A15 V3Au by DFT-LDA → calculated VBM–CBM gap 0.00 eV [experiment: band gap = 0 eV (A15, a metal, no gap)]
tetragonal Sc2Au (I4/mmm) by DFT (PBEsol) → density of electronic states g(E) within roughly 0.2 eV on either side of the Fermi level 1.858 states/eV per atom, mean Fermi velocity ⟨vF⟩ 2.100 10⁵ m/s, Hill-averaged shear modulus GH 28.32 GPa, VRH Young's modulus 75.83 GPa, elastic constant C11 111.5 GPa, elastic constant C12 66.68 GPa
cubic ScHfIrCo (F-43m), -1% biaxial strain in the (110) plane by DFT (PBEsol) → total magnetic moment per atom 0.19 Bohr magnetons per atom
tetragonal Mn8Sn (I4/mmm), +2% uniaxial strain along [001] by optB86b-vdW → density of electronic states g(E) within roughly 0.2 eV on either side of the Fermi level 1.238 states/eV per atom
cubic CmO2 (Fm-3m), -1% biaxial strain in the (111) plane by DFT (PBEsol) → max. atomic spin moment ms 6.033 Bohr magnetons, E_strained − E_unstrained 1.823 meV atom⁻¹, mean in-plane stress σ∥ (positive = tensile) -2.233 GPa
HfMnO4 (P21/c) by r²SCAN+rVV10 → max. atomic spin moment ms 2.795 Bohr magnetons
trigonal V2Pt2Se5Te3 (P3m1), spins alternating (0001) planes by rev-vdW-DF2 → density of electronic states g(E) within roughly 0.4 eV on either side of the Fermi level 0.550 states/eV per atom, max. atomic spin moment ms 1.481 Bohr magnetons, ΔE with respect to the FM-initialized state 0.21 meV per V atom
cubic As4GeS8 (F-43m), at 4.5 GPa by hybrid DFT (HSE06) (remark: doubtful: two programs disagree under PBEsol) → calculated VBM–CBM gap 1.50 eV
SrOsF6 (R-3) by hybrid DFT (HSE06) (remark: without LO-TO splitting) → highest-frequency Γ mode without LO–TO splitting 646 cm^-1
orthorhombic PtNi3Si4 (Cmc2_1), +1.5% shear strain between [100] and [010] by DFT (PBEsol) → density of electronic states g(E) within roughly 0.4 eV on either side of the Fermi level 0.285 states/eV per atom, E_strained − E_unstrained 0.978 meV atom⁻¹, shear component of the stress tensor 1.668 GPa
monoclinic In7GaAs4Bi4 (Pm), -0.5% uniaxial strain along [010] by DFT (r2SCAN) → E_strained − E_unstrained 0.136 meV atom⁻¹, uniaxial stress (tension positive) -0.264 GPa
monoclinic La4GePTe2 (P2/m) by r²SCAN+SOC → density of electronic states g(E) within roughly 0.4 eV on either side of the Fermi level 0.332 states/eV per atom
monoclinic GaSeBr7 (Pc), +2% uniaxial strain along [100] by rev-vdW-DF2 → calculated direct band gap 2.109 eV
monoclinic SrMg5Sn2O (Cm) by DFT (r2SCAN) → heat of formation -0.70 eV atom⁻¹
trigonal K3BiAs6Se12 (P-3) by DFT (PBEsol) → CBM effective mass 0.30 mₑ
Pb2ZnGe2O7 (P-421m) by DFT (r2SCAN) → average volume per atom 15.3 Å³ per atom
hexagonal La2PdNiPb2 (P-6m2) by AM05 → average volume per atom 24.0 Å³ per atom
tetragonal Ba2PdHg3Ga4 (P-4m2), on the lattice of Ba2PdAu3Ga4 by MS1 → density of electronic states g(E) within roughly 0.2 eV on either side of the Fermi level 0.421 states/eV per atom
cubic ScAlBr6 (Fm-3m) by DFT-LDA → CBM effective mass 0.58 mₑ
tetragonal LaVO4 (I4_1/a) by DFT (r2SCAN) → elastic constant C33 187.8 GPa, elastic constant C44 50.52 GPa, νH 0.341, aggregate compressional wave velocity VP 6.177 km s⁻¹, polycrystalline transverse sound velocity 3.032 km s⁻¹, Debye temperature from elastic constants 426.2 K
tetragonal HfZr2Cu (P4/mmm) by DFT (PBEsol) → wavenumber of the lowest-lying optical phonon at the Brillouin zone centre (negative if imaginary) 94.59 cm^-1
tetragonal Sc4BAs2 (I4/mmm) by DFT (PBEsol) → calculated VBM–CBM gap 0.00 eV
orthorhombic HfZrO4 (Cmmm) by BEEF-vdW → average volume per atom 13.0 Å³ per atom
hexagonal La (P6_3/m) by DFT (PBEsol) → theoretical density 6.692 g/cm³, average nearest-neighbor distance ⟨dNN⟩ 3.641 Å, cell parameter a 7.330 Å, c lattice constant 5.926 Å, average distance from the La site to its first coordination shell 3.641 Å [experiment: La (double hcp, P63/mmc): density = 6.2 g/cm³ (298 K)]
chalcopyrite MgSiAs2 (I-42d), -4.5% biaxial strain in the (100) plane, other dimensions held by DFT (PBEsol) → lowest photon energy hν with α ≥ 10 μm⁻¹ 2.340 eV, 589 nm reflectivity 36.72 %, refractive index n (λ = 589 nm) 4.073, optical constant k at λ = 589 nm 0.100, refractive index n (λ = 193 nm) 1.473, optical constant k at λ = 193 nm 2.528
monoclinic C10H8BrP3O2 (P2_1/m) by r²SCAN+D3(BJ) → theoretical density 1.706 g/cm³, average nearest-neighbor distance ⟨dNN⟩ 1.274 Å, cell parameter a 7.781 Å, c lattice constant 11.88 Å, conventional unit cell angle β 100.9 °, average distance from the P site to its first coordination shell 1.669 Å
LaHg2Cd (Fm-3m) by DFT (PBEsol) (remark: doubtful) → density of electronic states g(E) within roughly 0.2 eV on either side of the Fermi level 0.391 states/eV per atom, mean Fermi velocity ⟨vF⟩ 9.197 10⁵ m/s
tetragonal La3Ni2S6 (I4/mmm), -1.2% biaxial strain in the (001) plane by hybrid DFT (HSE06) → E_strained − E_unstrained 3.910 meV atom⁻¹, mean in-plane stress σ∥ (positive = tensile) -2.413 GPa
cubic Sr2VPtO6 (Fm-3m) by PET-OMAD-S (machine-learned potential) → aggregate compressional wave velocity VP 5.875 km s⁻¹, polycrystalline transverse sound velocity 2.868 km s⁻¹, Debye temperature from elastic constants 420.9 K
monoclinic C10H16N4O4 (P2_1/c), at 2 GPa by rev-vdW-DF2 → calculated direct band gap 3.118 eV
wurtzite MgS (P63mc), started as wurtzite by PET-OMAD-S (machine-learned potential) → average volume per atom 22.5 Å³ per atom [experiment: MgS (Fm-3m): volume = 17.61 Å³/atom (diffraction)]
orthorhombic PbSiOSe2 (P2_12_12_1) by DFT (r2SCAN) → average volume per atom 25.1 Å³ per atom